DFT results

According to PET-MAD-S 1.6+D3(BJ) (machine-learned potential), C₃₈H₂₂ (space group #14) (at 2 GPa) has a cell volume per atom of 9.1 Å³/atom. Measurements on C38H22 (P21/c) at ambient pressure find a volume of 10.64 Å³/atom (173 K, diffraction).
According to SevenNet-0 (machine-learned potential), TaCo₈ (space group #139) has a cell volume per atom of 11.4 Å³/atom.
At the PET-OMat-S (machine-learned potential) level, YMnNiGe₂ (space group #119) shows an E_f of -0.58 eV/atom.
At the PBEsol level, TaNbN (space group #8) (-0.75% biaxial strain in the (001) plane) (remark: doubtful) shows a total energy per atom referenced to zero strain of 2.102 meV per atom.